First-principles data

Al₂GeSe (I-42d), (001) biaxial strain, ε_∥ = -2.4%, ε_⊥ = 0 by DFT (r2SCAN) → directional harmonic mean hole mass ⟨1/m_h*⟩⁻¹ 0.479 m_0, strain energy E_s 13.13 meV per atom, mean in-plane stress (negative in compression) -3.814 GPa
TaSSe, 2D form, uniaxial strain of +3% parallel to the shortest primitive vector by DFT (PBEsol) → N(E) within ~0.2 eV of E_F 0.795 states/eV per atom, strain energy E_s 7.865 meV per atom, uniaxial stress (tension positive) 2.671 N/m
hcp Co, -1.6% uniaxial deformation along [1-100] by PBEsol+DMFT → max. long-lived d moment (PM state) 0.626 μ_B, largest instantaneous d-electron local moment 1.576 μ_B, quasiparticle mass enhancement factor m*/m_b 1.982
Hf₃IrPdIn₃ intermetallic (P-6), (11-20) in-plane biaxial strain of -2% by DFT (r2SCAN) → N(E) within ~0.2 eV of E_F 0.385 states/eV per atom, mean in-plane stress (negative in compression) -4.319 GPa
Rb2NaFeBr6 (Immm), spins up-up-down by LDA+U → magnetic moment per atom 0.17 μ_B/atom
GeSi₂ (P-3m1), (0001) in-plane biaxial strain of +2.4% by DFT (PBEsol) → V/N 21.8 Å3/atom
CsCl-type RhIn (Pm-3m), +0.5% uniaxial strain along [111] by hybrid DFT (HSE06) → computed VBM–CBM gap 0.00 eV
Hf₃Co₂Ag₃ intermetallic (P-62m) by SevenNet-0 (machine-learned potential) → B_0 113 GPa
molybdenum phosphide (MoP₂) (Pa-3) by optB86b-vdW → computed VBM–CBM gap 0.00 eV [experiment: MoP2 (orthorhombic Cmc21): band gap = 0 eV (metallic, no gap)]
YScGaN3 (Imm2), at 10 GPa by LAK → computed VBM–CBM gap 1.55 eV
Cu₃AsS₄ (P-43m), (111) in-plane biaxial strain of -2% by hybrid DFT (HSE06) → computed VBM–CBM gap 0.00 eV [experiment: unstrained Cu3AsS4 (Pmn21): band gap = 1.24 eV]
PuTl₃ intermetallic (Pm-3m) by HSE03 → magnetic moment per atom 0.00 μ_B/atom